Simulation summary

MACE-MPA-0 (machine-learned potential) run on orthorhombic SrCaGe₂O₆ (space group Pmma), (2+2) SL finished: Voigt–Reuss–Hill shear modulus = 116.5 GPa, E_Hill = 281.3 GPa, Poisson's ratio νH in the Hill approximation = 0.208, longitudinal acoustic velocity (polycrystalline average) = 7.583 km/s, shear sound speed (polycrystalline) = 4.606 km/s, θD^el = 678.0 K
vdW-DF run on hexagonal CuNi (space group P6̄m2), (3+3) SL finished: magnetic moment per atom = 0.2 μB per atom
PBEsol run on HfZr3Ti3In (space group P3m1), 2 + 2 superlattice finished: heat of formation = 0.0 eV per atom
MACE-MPA-0 (machine-learned potential) run on anatase-type SnO2 (space group I41/amd) finished: cell volume per atom = 14 Å3/atom [observed: SnO2 (P42/mnm): volume = 11.91 Å³/atom (diffraction)]
r²SCAN+D3(BJ) run on tetragonal CsKTl₂Pb₂ (space group P4mm) (remark: doubtful: it includes the strain energy of another functional's geometry) finished: heat of formation = -0.2 eV per atom
PBEsol run on monoclinic Ni₂ZrTi (space group C2/m), (2+2) SL finished: mass density = 7.210 g/cm³, avg. NN distance rNN = 2.518 Å, cell parameter a = 9.591 Å, unit cell dimension b = 3.109 Å, lattice constant c = 7.925 Å, lattice angle β of the conventional cell = 90.20 deg
r²SCAN-L run on Ca2Cu2BiSb (space group P-4m2), 1 + 1 superlattice finished: cell volume per atom = 24 Å3/atom
rSCAN run on tetragonal HfZrNi₂Au₂Si₄ (space group P4̄m2), (1+1) SL finished: density of states N(E) averaged over approximately EF ± 0.4 eV = 0.345 states/eV per atom
r²SCAN+D3(BJ) run on monoclinic Ca₂AgMg (space group P2₁/m) finished: cell volume per atom = 28 Å3/atom
r²SCAN+D3(BJ) run on rhombohedral HgCdSTe (space group R3m) (remark: doubtful: it includes the strain energy of another functional's geometry) finished: heat of formation = -0.4 eV per atom
optB86b-vdW run on tetragonal NbMo₃ (space group P4/mmm) finished: cell volume per atom = 16 Å3/atom
PET-MAD-S 1.6 (machine-learned potential) run on Mo2RuPtSi2 (space group P21/c), 2 + 2 superlattice finished: Voigt–Reuss–Hill shear modulus = 73.99 GPa, E_Hill = 200.2 GPa, Poisson's ratio νH in the Hill approximation = 0.353, longitudinal acoustic velocity (polycrystalline average) = 5.526 km/s, shear sound speed (polycrystalline) = 2.633 km/s, θD^el = 364.9 K
r2SCAN run on tetragonal Ca₃Zn (space group P4/mmm) finished: calculated band gap Eg = 0.0 eV
SevenNet-l3i5 (machine-learned potential) run on monoclinic Ag₂Au₂SnGeO₄ (space group C2), (1+1) SL finished: Voigt–Reuss–Hill shear modulus = 15.75 GPa, E_Hill = 43.15 GPa, Γ-point frequency of the computational cell's topmost phonon branch = 550.4 cm-1, Poisson's ratio νH in the Hill approximation = 0.369, longitudinal acoustic velocity (polycrystalline average) = 2.966 km/s, shear sound speed (polycrystalline) = 1.350 km/s
r2SCAN run on orthorhombic Sr₄RhAu (space group Pmmn), (2+2) SL finished: cell volume per atom = 34 Å3/atom
LDA run on monoclinic Ba₂AgIrS₄ (space group C2/m), (1+1) SL (remark: doubtful: it includes the strain energy of another functional's geometry) finished: heat of formation = -1.1 eV per atom
G0W0+BSE run on zinc-blende GeC (space group F4̄3m) finished: refractive index at 589 nm including excitonic effects = 2.900
r2SCAN run on orthorhombic BeCu₂SiSe₄ (space group Amm2) finished: cell volume per atom = 20 Å3/atom
r2SCAN run on orthorhombic CaMgSn₂O₆ (space group Amm2), (1+1) SL (remark: doubtful) finished: hole conductivity effective mass (directional harmonic mean) = 2.567 m₀
r²SCAN+D3(BJ) run on TiBrClI2 (space group Cmmm), 1 + 1 superlattice (remark: doubtful) finished: CBM effective mass = 0.59 m₀
PBEsol run on α′-Ag₃In finished: cell volume per atom = 18 Å3/atom [observed: volume = 17.79 Å³/atom (diffraction)]
PBEsol run on orthorhombic Cr₂FeAl (space group Immm) finished: density of states N(E) averaged over approximately EF ± 0.4 eV = 0.771 states/eV per atom
r²SCAN+SOC run on orthorhombic Hf₂TiN (space group Cmmm) finished: density of states N(E) averaged over approximately EF ± 0.4 eV = 0.587 states/eV per atom
HSE06 run on tetragonal MnCrB₂ (space group I4̄m2), (1+1) SL finished: magnetic moment per atom = 0.6 μB per atom
PET-OMAD-S (machine-learned potential) run on tetragonal Zr₂Cu₂SiGeP₂ (space group P4̄m2), (1+1) SL finished: bulk elastic modulus = 134 GPa
PBEsol run on Cs5KSb2 (space group P-6m2) finished: heat of formation = -0.4 eV per atom
r2SCAN run on tetragonal OsMnSn₄ (space group I422) finished: density of states N(E) averaged over approximately EF ± 0.4 eV = 0.419 states/eV per atom, degree of spin polarisation around EF = -25.32 %, largest local spin magnetic moment μ_spin = 3.223 μB
PBEsol run on tetragonal Zr₂FeZn (space group P4/mmm) finished: R at 589 nm = 54.56 %, optical constant n at 589 nm = 3.432, optical constant k at λ = 589 nm = 3.251, optical constant n at 193 nm = 1.197, optical constant k at λ = 193 nm = 2.174
PET-OMat-S (machine-learned potential) run on HfFeIrGa (space group F-43m) finished: bulk elastic modulus = 190 GPa
PET-MAD-S 1.6 (machine-learned potential) run on Ta2WAl (space group P4/mmm) finished: heat of formation = -0.1 eV per atom
LDA run on tetragonal MoWFe₂Pt₄ (space group P4/mmm), (1+1) SL finished: longitudinal acoustic velocity (polycrystalline average) = 5.244 km/s, shear sound speed (polycrystalline) = 2.917 km/s, θD^el = 402.5 K
PET-MAD-S 1.6 (machine-learned potential) run on orthorhombic LaYIr₂As₂ (space group Imm2), (1+1) SL finished: θD^el = 204.3 K